DFT results

When PdAuIn2 (No. 123) is calculated with HSE06, the mean atomic volume is 18.7 Å^3/atom.
When ScZrV2P2 (No. 107) is calculated with r2SCAN+SOC, the E_f is -1.22 eV per atom.
When NiCuPb2 (No. 164) is calculated with PBEsol, the wavenumber of the lowest-lying optical phonon at the Brillouin zone centre (negative if imaginary) is 90.47 1/cm.
When HgCd4Se5 (No. 82) is calculated with r2SCAN, the mean atomic volume is 29.0 Å^3/atom.
We ran MACE-MPA-0 (machine-learned potential) on ZnSiN2 (zinc silicon nitride) (No. 160) (sheared by +2.25% between the [1-100] and [0001] axes) and found that its E_strain is 1.160 meV per atom and its shearing stress (τ) is 1.508 GPa.
We ran PBEsol on CdAsO2Cl (P21/m) and found that its m_h* (harmonic average over directions) is 1.449 m0, its isotropic shear modulus μ (Hill approximation) is 21.55 GPa, its VRH Young's modulus is 57.45 GPa, its isotropic Poisson ratio (VRH) is 0.333 and its longitudinal sound velocity v_l (polycrystalline) is 4.113 km/s.
We ran r2SCAN+SOC on Sr4NiPtCu2P4 (No. 44) ((001) biaxial strain, ε = +2%) and found that its E_strain is 7.560 meV per atom and its mean in-plane stress (negative in compression) is 2.912 GPa.
When V8Ni3Pd (No. 12) is calculated with r2SCAN, the average nearest-neighbor distance around Pd (CN = 12) is 2.622 angstrom and the average nearest-neighbor distance around Ni (CN = 12) is 2.606 angstrom.
When SrPd2SiAs (I4mm) is calculated with PBEsol, the mean atomic volume is 18.5 Å^3/atom.
We ran r2SCAN on Be4HgS5 (No. 160) and found that its volumetric mass density is 4.034 g/cm³, its average nearest-neighbor distance ⟨d_NN⟩ is 2.129 angstrom, its lattice parameter along the a axis is 3.548 angstrom, its unit-cell parameter c is 44.95 angstrom and its ⟨d_NN⟩ (Be site, 4-fold coordination) is 2.141 angstrom.
We ran PET-OMAD-S (machine-learned potential) on Na2CaPbBr6 (No. 146) and found that its isotropic shear modulus μ (Hill approximation) is 7.18 GPa, its VRH Young's modulus is 19.30 GPa, its elastic constant C11 is 29.47 GPa, its elastic constant C12 is 16.23 GPa, its elastic constant C13 is 16.92 GPa and its elastic constant C33 is 27.18 GPa.
When FeNi3Al4 (No. 123) (under biaxial strain of +2.4% in the (100) plane, other dimensions fixed) is calculated with r2SCAN (remark: without LO-TO splitting), the highest phonon wavenumber at q = 0 (without LO–TO splitting) is 352 1/cm.
When CaAg2Ge (R-3m) is calculated with r2SCAN+SOC, the electronic density of states near the Fermi level (within about 0.2 eV) is 0.265 states/eV per atom and the avg. Fermi velocity v_F is 7.342 10⁵ m/s.
When ZrSe2 (zirconium(IV) selenide) (No. 186) is calculated with r2SCAN+rVV10, the wavenumber of the lowest-lying optical phonon at the Brillouin zone centre (negative if imaginary) is 19.36 1/cm.
When Ga4B2PSb5 (No. 156) is calculated with HSE06, the mean atomic volume is 23.6 Å^3/atom.
When HfW2O8 (P-3m1) (-1.6% biaxial strain in the (0001) plane) is calculated with r2SCAN+D3(BJ), the mean atomic volume is 16.1 Å^3/atom.
When Sn5GeSi3C (Cm) (-3% biaxial strain in the (001) plane) is calculated with LDA, the electronic density of states near the Fermi level (within about 0.2 eV) is 0.061 states/eV per atom, the E_strain is 18.43 meV per atom and the mean in-plane stress (negative in compression) is -4.236 GPa.
When LaPdCuZn (R3m) is calculated with HSE06, the elastic-constant Debye temperature T_D is 235.4 K.
We ran HISS on MgPb4Se2Te3 (No. 160) and found that its calculated energy band gap is 1.18 eV.
We ran r2SCAN+D3(BJ) on ScCl2Br (No. 12) and found that its E_f is -2.40 eV per atom.
We ran PBE0 on B2NP (No. 31) (at a pressure of 3 GPa) and found that its calculated lowest direct band-gap energy E_dir is 2.380 eV.
When BaTa2O6 (barium metatantalate) (No. 123) (at the lattice parameters of SrTa2O6) is calculated with SOGGA (remark: without LO-TO splitting), the highest phonon wavenumber at q = 0 (without LO–TO splitting) is 937 1/cm.
Experimentally, TiRhAs (Pnma) has a volume of 14.88 Å³/atom (diffraction). When TiRhAs (F-43m) is calculated with r2SCAN+rVV10, the mean atomic volume is 16.6 Å^3/atom.
We ran PBEsol+SOC on K2H2Te (C2/c) and found that its E_f is -0.60 eV per atom.